1. half-Heusler ZrNiSn [F-43m]: r2SCAN electron effective mass 0.60 m_e [expt.: ZrNiSn (F-43m): electron mass = 2.9 mₑ (a density-of-states mass, with all three valleys, at 17 K, by angle-resolved photoemission, on a single crystal doped with antimony)]
2. In2AlMoO6 [R3]: r²SCAN+U volume per atom 11.3 Å^3/atom
3. titanium copper tin carbide (Ti4CuSnC2) [P-6m2], 119Sn Mössbauer spectrum: r2SCAN Sn Mössbauer isomer shift with respect to CaSnO3 or SnO2 2.03 mm/s, Sn quadrupole splitting 2.40 mm/s, Vzz at the Sn nucleus -28.9 ×10²¹ V/m², tin electric field gradient (EFG) asymmetry parameter 0.00
4. calcium iridium palladium silicide (CaIrPdSi2) [I-4m2]: r2SCAN optical reflectivity R at 450 nm 43 %, optical reflectivity R at 550 nm 48 %, optical reflectivity R at 633 nm 61 %, optical reflectivity R at 650 nm 62 %
5. La-Cu-Ga compound La3Cu2Ga9 [Immm]: r2SCAN lightness (L*) 82, CIE 1976 a* coordinate 1, b* (CIELAB color) 1, colour coordinate C* (CIELAB) 1
6. Ba-Sn-Bi compound Ba3Sn4Bi4 [Immm]: r²SCAN+rVV10 occupation n_5p per Ba atom 6.0, barium 5p band centre (filled states only, Fermi level at zero) -14.53 eV, occupation n_5s per Sn atom 1.7, tin 5s band centre (filled states only, Fermi level at zero) -6.92 eV, occupation n_5p per Sn atom 2.8, tin 5p band centre (filled states only, Fermi level at zero) -2.75 eV
7. Bi3O3(AsO4) [R3m]: r2SCAN formation enthalpy -1.32 eV/atom
8. Sr2MgPt [Cmcm]: r2SCAN absorptive part of the interband relative permittivity at 0.5 eV 49, absorptive part of the interband relative permittivity at 0.75 eV 37, absorptive part of the interband relative permittivity at 1 eV 27, absorptive part of the interband relative permittivity at 1.25 eV 22, absorptive part of the interband relative permittivity at 1.5 eV 17, absorptive part of the interband relative permittivity at 2 eV 8.8
9. scandium vanadium indium nitride (Sc2VInN) [P4/mmm]: r2SCAN lightness (L*) 77, CIE 1976 a* coordinate -3, b* (CIELAB color) 8, colour coordinate C* (CIELAB) 9
10. manganese sulfide (MnS2) [Fd-3m]: r2SCAN Drude plasma frequency 0.21 eV, vF,rms 1.54 ×10⁵ m/s, current spin polarisation P -60 %
11. Ni7SiAs2P2 [I4/mmm]: r2SCAN volume per atom 13.2 Å^3/atom
12. lanthanum beryllium plutonium nitride (LaBePuN3) [P-1]: r2SCAN occupation n_5d per La atom 1.3, occupied La 5d band centre relative to the VBM -2.95 eV, occupation n_4f per La atom 0.2, occupied La 4f band centre relative to the VBM -2.19 eV, occupation n_6d per Pu atom 1.6, occupied Pu 6d band centre relative to the VBM -3.08 eV
13. LaMgPdSi2 [I-4m2]: r2SCAN formation enthalpy -0.80 eV/atom
14. hafnium nickel gold phosphide (Hf4NiAuP2) [Pm]: r2SCAN absorptive part of the interband relative permittivity at 0.5 eV 53, absorptive part of the interband relative permittivity at 0.75 eV 38, absorptive part of the interband relative permittivity at 1 eV 34, absorptive part of the interband relative permittivity at 1.25 eV 24, absorptive part of the interband relative permittivity at 1.5 eV 16, absorptive part of the interband relative permittivity at 2 eV 14
15. Zr2Pd3 [Cmcm]: r2SCAN absorptive part of the interband relative permittivity at 3 eV 13, absorptive part of the interband relative permittivity at 5 eV 13
16. copper selenide (CuSe) [F-43m]: r2SCAN Drude plasma frequency 5.81 eV, vF,rms 5.68 ×10⁵ m/s, ρ0 × λ 8.60 ×10⁻¹⁶ Ω m²
17. Ni-Zn compound Ni3Zn2 [R-3m]: r2SCAN Fermi-level DOS projected onto Ni 3d orbitals (per eV per Ni atom) 0.82, Fermi-level DOS projected onto Zn 3d orbitals (per eV per Zn atom) 0.013
18. magnesium scandium hafnium oxide (MgSc2HfO6) [R3]: r2SCAN shear elastic modulus 85.2 GPa, Young's modulus 220 GPa, Poisson's coefficient ν 0.29, ρ_calc 5.58 g cm⁻³, hydrostatic bulk modulus 173 GPa, AU 0.18
19. Mg-Pd-In compound Mg2PdIn [P4/mmm]: r2SCAN shear elastic modulus 29.3 GPa, Young's modulus 76.4 GPa, Poisson's coefficient ν 0.30, ρ_calc 5.90 g cm⁻³, hydrostatic bulk modulus 64.8 GPa, AU 1.7
20. lanthanum gallium iridium oxide (LaGaIrO6) [P-31c]: r2SCAN mean Bader basin volume V_Bader of La 19.3 Å3, mean Bader basin volume V_Bader of Ga 7.0 Å3, mean Bader basin volume V_Bader of Ir 10.6 Å3, mean Bader basin volume V_Bader of O 13.8 Å3
21. rubidium scandium tin bromide (RbScSnBr6) [P312]: r²SCAN+rVV10 shifted to the HSE06 gap photon energy at which the direct absorption coefficient reaches 1 μm⁻¹ 3.63 eV, theoretical absorption onset relative to the band gap 0.03 eV, photon energy at which the direct absorption coefficient reaches 10 μm⁻¹ 3.63 eV, linear absorption coefficient (direct transitions, 589 nm) 0.00 per μm, η_max of an ideal 0.5 μm thick solar cell (direct transitions only) 0.8 %
22. Zr-Cu-Ga-Al compound ZrCuGaAl [Pmmm]: r2SCAN ⟨ε2^inter⟩ (800–2500 nm) 20
23. CsK3Tl2Cl6 [C2/m]: r²SCAN+rVV10 shifted to the HSE06 gap long-wavelength refractive index 1.73, ε_inf 2.98, RI at 589 nm 1.76, birefringence in the long-wavelength limit 0.011, birefringence at 589 nm 0.012, constringence 29
24. Cs2TeCl4F2 [I4/mmm]: r²SCAN+rVV10 average QTAIM charge of Cs 0.89 e, average QTAIM charge of Te 2.14 e, average QTAIM charge of Cl -0.61 e, average QTAIM charge of F -0.75 e
25. Ca-Cu-Zn compound Ca2Cu7Zn [P-4m2]: r2SCAN Fermi-level DOS projected onto Ca 3d orbitals (per eV per Ca atom) 0.40, Fermi-level DOS projected onto Cu 3d orbitals (per eV per Cu atom) 0.086, Fermi-level DOS projected onto Zn 3d orbitals (per eV per Zn atom) 0.008
26. Fr2Hg2F7 [C2/m]: r2SCAN Vzz at the Fr nucleus 7.36 ×10²¹ V/m², francium electric field gradient (EFG) asymmetry parameter 0.06
27. C28H24N2O4S4 [P-1]: r²SCAN+rVV10 electron effective mass 2.90 m_e
28. Ba-Au-Ga compound Ba2Au7Ga2 [C2/m]: r2SCAN Drude plasma frequency 3.59 eV, vF,rms 6.39 ×10⁵ m/s, ρ0 × λ 26.1 ×10⁻¹⁶ Ω m², lowest free-carrier plasma energy 2.68 eV, largest principal value of ωp 4.38 eV, product of resistivity and electron mean free path along the most favourable axis 18.7 ×10⁻¹⁶ Ω m²
29. potassium copper fluoride (K4Cu3F10) [I4/mmm]: r²SCAN+U average QTAIM charge of K 0.89 e, average QTAIM charge of Cu 1.45 e, average QTAIM charge of F -0.79 e
30. Y-Au-Zn compound YAuZn11 [C2/m]: r2SCAN (remark: metallic, and in good metals electrons carry most of the heat) bulk modulus divided by modulus of rigidity 1.89, speed of sound (longitudinal) 4.53 km s⁻¹, transverse wave speed cT 2.52 km s⁻¹, mean sound velocity vm 2.81 km s⁻¹, Debye temperature (ΘD) 336 K, lower limit of lattice thermal conductivity 0.86 W/m-K
31. La2ScPd9 [P4/mmm]: r2SCAN mean Bader basin volume V_Bader of La 18.0 Å3, mean Bader basin volume V_Bader of Sc 10.1 Å3, mean Bader basin volume V_Bader of Pd 18.3 Å3
32. iron technetium iodide (Fe2TcI8) [C2/m]: r²SCAN+U+rVV10 occupation n_3d per Fe atom 6.3, occupied Fe 3d band centre relative to the VBM -4.07 eV, occupation n_4d per Tc atom 5.5, occupied Tc 4d band centre relative to the VBM -2.98 eV, occupation n_5p per I atom 5.3, occupied I 5p band centre relative to the VBM -1.95 eV